Simulation summary

Experiment gives ZrO2 (monoclinic, P21/c) at ambient pressure a smallest direct gap of 5.3 eV (electron energy loss spectroscopy). HSEsol predicts that rutile-type zirconium oxide (at 8 gigapascals) has a calculated lowest direct band-gap energy E_dir of 5.347 eV.
PET-OMAD-S+D3(BJ) (machine-learned potential) gives reidite (zirconium(IV) silicate) (+2.4% isotropic strain within the (001) plane) a lowest Γ-point phonon frequency excluding acoustic modes (imaginary reported as negative) of 195.1 cm⁻¹.
r2SCAN gives ZrTaRu2 (Fm-3m) an electron mean free path (EMFP) at 300 K of 4.727 nm.
LDA gives CsRbIn2I4 (C2) (remark: doubtful) an alloy formation enthalpy from the C2/c parent compounds CsInI2 and RbInI2 of 5.923 meV per atom.
PBEsol predicts that TiAu4Zn3 (P4/mmm) has an elastic stiffness c33 of 148.2 GPa, an elastic stiffness c44 of 60.25 GPa, a Poisson's ratio from the Hill-averaged bulk and shear moduli of 0.419, a longitudinal sound speed in the polycrystalline material of 3.614 km s⁻¹, a speed of sound (shear waves, polycrystal) of 1.353 km s⁻¹ and a Debye characteristic temperature from elastic data of 182.6 K.
Experiment gives unstrained AlN (phase not stated) a refractive index of 2.2 (visible light). G0W0+BSE predicts that cubic aluminium nitride (F-43m) (+2% isotropic strain within the (001) plane) has a real part of the complex refractive index at 589 nm with excitonic effects of 2.277.
DSH gives Li2BeZnSb2 (P-4m2) a calculated lowest direct band-gap energy E_dir of 1.318 eV.
HSE06 predicts that Ta3Pt4 (I4/mmm) has a calculated band gap of 0.00 eV.
r2SCAN+rVV10 predicts that BaAlSiN3 (P21) has a cell volume per atom of 12.6 Å³ per atom.
r2SCAN+rVV10 gives NaCuHgSnSe4 (I-4) (-1.2% isotropic strain within the (110) plane) an E_strain of 1.903 meV per atom and a mean in-plane normal stress in the tension-positive convention of -0.941 GPa.
SevenNet-0+D3(BJ) (machine-learned potential) gives ordered InSe0.5S0.5 (P2/m) a G_Hill of 13.98 GPa, a VRH Young's modulus of 37.03 GPa, a maximum phonon frequency at Γ (simulation cell) of 275.4 cm⁻¹, an alloy formation enthalpy from the R-3m parent compounds InS and InSe of 3.969 meV per atom and a Poisson's ratio from the Hill-averaged bulk and shear moduli of 0.325.
MS-PBEl predicts that Sc2O2Se (P-3m1) ([0001] axis strained uniaxially by -1%) has a calculated band gap of 1.69 eV.
HISS predicts that Zr2PdAl3 (R-3m) has an electronic DOS in a window of about ±0.2 eV centered on the Fermi energy of 0.524 states/eV per atom.
r2SCAN gives Cs2Pb2STe2 (C2/m) a relative permittivity ε_r (electronic contribution, averaged over directions) of 6.048 and a static refractive index n(0) averaged over directions of 2.459.
LDA predicts that CaMgVI6 (P312) has a formation energy of -1.41 eV atom⁻¹.
WC gives KLuO2 (P63/mmc) a calculated lowest direct band-gap energy E_dir of 3.596 eV.
SevenNet-0 (machine-learned potential) predicts that Ti2MnB2 (Cmmm) has a formation energy of -0.81 eV atom⁻¹.
SevenNet-l3i5 (machine-learned potential) gives Ba2ZrS2Te2 (I4/mmm) a lowest Γ-point phonon frequency excluding acoustic modes (imaginary reported as negative) of 43.60 cm⁻¹.
rev-vdW-DF2 predicts that CaLiP (P63/mmc) has an elastic stiffness c13 of 25.77 GPa, an elastic stiffness c33 of 78.67 GPa, an elastic stiffness c44 of 45.85 GPa, a Poisson's ratio from the Hill-averaged bulk and shear moduli of 0.172, a longitudinal sound speed in the polycrystalline material of 7.016 km s⁻¹ and a speed of sound (shear waves, polycrystal) of 4.417 km s⁻¹.
Experimentally, LaCo2P2 (I4/mmm) at ambient pressure has a saturation moment per atom of 0.16 μB. PBEsol predicts that ThCr2Si2-type LaCo2P2 (I4/mmm) (at 2 GPa) has a net magnetization of 0.12 μB/atom.
evGW0@r2SCAN predicts that H2InI5 (P1) has a calculated band gap of 4.55 eV.
rev-vdW-DF2 gives VFe4Pd (F-43m) (with the lattice vectors of NbFe4Pd) (remark: doubtful) a net magnetization of 1.02 μB/atom.
MACE-MPA-0 (machine-learned potential) gives YWO4 (Cmmm) (remark: without LO-TO splitting) a highest-frequency Γ mode without LO–TO splitting of 772 cm⁻¹.
HSE06 gives Ga2InSb2 (P-3m1) a cell volume per atom of 27.6 Å³ per atom.